First-principles data

Within r²SCAN+U, V7O8 (Amm2) is found to have a volume per atom of 10.4 Å3/atom.
Within GGA-PBE, Na4WO5 (I4) is found to have a volume per atom of 13.2 Å3/atom.
rubidium metaarsenite (RbAsO2) (Pbcm, #57) was studied in GGA-PBE, where its volume per atom equals 21.7 Å3/atom. In experiments on it, the volume is 19.13 Å³/atom (diffraction).
GeHCl3 (Pnma, #62) was studied in r²SCAN+D4, where its volume per atom equals 24.8 Å3/atom.
Ca2AuO2Cl (R-3m) was studied in r²SCAN+rVV10, where its volume per atom equals 18.6 Å3/atom.
Within HSE, PbThO3 (P4/nmm) is found to have a volume per atom of 17.6 Å3/atom.
TaWC2 (P63/mmc, #194) was studied in r²SCAN, where its volume per atom equals 10.7 Å3/atom.
MnV4O5 (P-1, #2) was studied in r²SCAN+U, where its volume per atom equals 10.2 Å3/atom.